First-principles data

MnB2SnO6 (R-3) by r2SCAN+rVV10 → largest single-site spin moment (m_max) 4.446 μ_B
SrCu2SiS4 (I-42m, no. 121), (1 0 0) face, d_slab = 9.2 Å by HSE06 hybrid DFT → surface energy 0.36 J m-2
LiLa2NbO6 (P21/c) by SevenNet-l3i5+D3(BJ) (machine-learned potential) → atomic volume 13.0 Å³/atom
Sr2SnO4 (P42/ncm), Au substituting for Sn, 1 in 4 by SevenNet-l3i5 (machine-learned potential) → ΔE_sub 5.45 eV
GdS2 (P21/c), (001) surface, 3.9 Å film by HSE06 hybrid DFT → computed energy gap 3.40 eV
Gd2V2O7 (P-1), neutral Gd vacancy (site 2 of 2), 44-atom cell by mTASK (remark: not the ground state) → total spin magnetic moment of the cell 54 μ_B, largest single-site spin moment (m_max) 6.783 μ_B
VHf2TaC4 (R-3m, no. 166), Hf-site Zr (Zr_Hf), substituted fraction x = 1/8 by r2SCAN meta-GGA → ΔE_sub 0.17 eV
Rh3Ga4 (R-3m, no. 166), Rh-site Ir (IrRh) (14-fold site), substituted fraction x = 1/12 by OFR2 (remark: doubtful: it includes the strain energy of another functional's geometry) → ΔE_sub 0.54 eV
CsNaHgTe2 (I-4m2, no. 119), (1 0 0) face, d_slab = 4.8 Å by MGGAC → ionization potential 4.46 eV
Zr6TiC7 (C2/m, no. 12), Zr-site Hf (HfZr) (site 1 of 3), substituted fraction x = 1/18 by r2SCAN meta-GGA → unit-cell parameter a 5.712 Å, b lattice parameter 3.298 Å, c-axis lattice parameter 18.88 Å, average nearest-neighbor distance at the 6-coordinate dopant site 2.325 Å, relative variation of the volume per atom -0.218 %
half-Heusler TaCoSn, (1 1 0) face, d_slab = 10.4 Å by r2SCAN meta-GGA → surface energy 2.41 J m-2
Mg2Ni3B (R-3m, no. 166), neutral Mg on the Ni site (MgNi), 24-atom supercell, referenced to the pure elements by PET-OMat-S (machine-learned potential) → energy of formation 1.56 eV
La7Ni16 (Fmm2, no. 42), Ni-site Pt (PtNi) (6-fold site), substituted fraction x = 1/32 by r2SCAN+rVV10 → density of states N(E) averaged over approximately E_F ± 0.4 eV 0.611 states/eV per atom
CaMoO4 (P4/nbm, no. 125) by MACE-MPA-0+D3(BJ) (machine-learned potential) → atomic volume 13.1 Å³/atom [measured: CaMoO4 (I41/a): volume 12.99 Å³/atom (298 K, diffraction)]
Nb3PdS6 (R-3, no. 148) by r2SCAN meta-GGA → heat of formation -1.08 eV atom⁻¹
Fe4PtPd3 (Pmma), neutral Pd-on-Pt antisite, 32-atom cell by r2SCAN meta-GGA → density of states N(E) averaged over approximately E_F ± 0.4 eV 0.650 states/eV per atom, spin polarisation near the Fermi level -61.31 %, total spin magnetic moment of the cell 54.98 μ_B, largest single-site spin moment (m_max) 3.198 μ_B
Ba3WO6 (P2_1/c, no. 14), O-site N (NO) (site 1 of 3), doped with 8.33% nitrogen by HSE06 hybrid DFT → computed largest eigenvalue gap in the neighborhood of the Fermi level 2.483 eV, computed HOMO-LUMO energy gap ΔE_HL 2.483 eV, total spin magnetic moment of the cell 1 μ_B, largest single-site spin moment (m_max) 0.680 μ_B
RbKBrI (P4/mmm), (110) surface, 6.9 Å film by DFT-LDA → computed energy gap 3.95 eV
YScAs (P4/nmm, no. 129), (1 0 0) face, d_slab = 6.1 Å by DFT (PBEsol) → E_vac − E_F 3.42 eV
La2IrAg (R-3m), (11-20) surface, 6.3 Å film by r2SCAN+SOC → E_vac − E_F 3.00 eV
Ca3CuIn3Si2 (P-62m, no. 189), (10-10) face, d_slab = 12.5 Å by DFT-LDA → density of states N(E) averaged over approximately E_F ± 0.2 eV 0.338 states/eV per atom
Nb2RhAu2 (Immm, no. 71), neutral Nb on the Rh site (NbRh), 35 atoms per supercell by HSE06 hybrid DFT → density of states N(E) averaged over approximately E_F ± 0.4 eV 0.605 states/eV per atom
Zr3Pd4P4 (Immm, no. 71) by HSE06 hybrid DFT → density of states N(E) averaged over approximately E_F ± 0.4 eV 0.258 states/eV per atom
ZrIrRhIn (I-4m2, no. 119) by DFT (PBEsol) → density of states N(E) averaged over approximately E_F ± 0.4 eV 0.302 states/eV per atom
Nb3SeS (Cmcm, no. 63) by vdW-DF-C09 → computed energy gap 0.00 eV
LuYO4, film, in (010) orientation,, about 7 Å thick, orientation given in the ordered crystal's axes, with scandium in place of the outermost lutetium by HSE12 → computed energy gap 4.54 eV
Hf8NbC6 (C2/m) by DFT (PBEsol) → density 12.32 g/cm³, mean NN distance 2.236 Å, unit-cell parameter a 5.626 Å, b lattice parameter 9.746 Å, c-axis lattice parameter 8.051 Å, β (conventional cell) 103.5 degrees
Ca3MnGa3Ge2 (P-62m), (10-10) surface, 6.0 Å film by r2SCAN meta-GGA → surface energy 1.06 J m-2
NdRhSi3 (I4mm, no. 107) by r2SCAN meta-GGA → atomic volume 17.4 Å³/atom
Cs2In2As2S, film, in (110) orientation,, about 12 Å thick, orientation given in the ordered crystal's axes, with potassium in place of the outermost cesium by HSE12 → computed energy gap 1.90 eV
PbAl2O4 (Ama2) by SevenNet-l3i5 (machine-learned potential) → shear modulus (VRH average) 36.09 GPa, E_VRH 91.33 GPa, Poisson's ratio ν_H in the Hill approximation 0.265, longitudinal sound speed in the polycrystalline material 4.642 km/s, polycrystalline shear wave velocity 2.624 km/s, Debye temperature Θ_D from the average sound velocity 354.6 K
La4GeBiTe2 (P2/m, no. 10), Bi-site Mo (MoBi), substituted fraction x = 1/4 by r2SCAN meta-GGA → unit-cell parameter a 8.012 Å, b lattice parameter 4.557 Å, c-axis lattice parameter 7.903 Å, average nearest-neighbor distance at the 6-coordinate dopant site 2.928 Å, relative variation of the volume per atom -0.888 %